Computed values

Compound	Symmetry	Theory	Average volume per atom [Å3/atom]	measured
CuHgSCl	Pmma, #51	r²SCAN+D3	22	CuHgSCl (Pbam): volume = 22.36 Å³/atom (diffraction)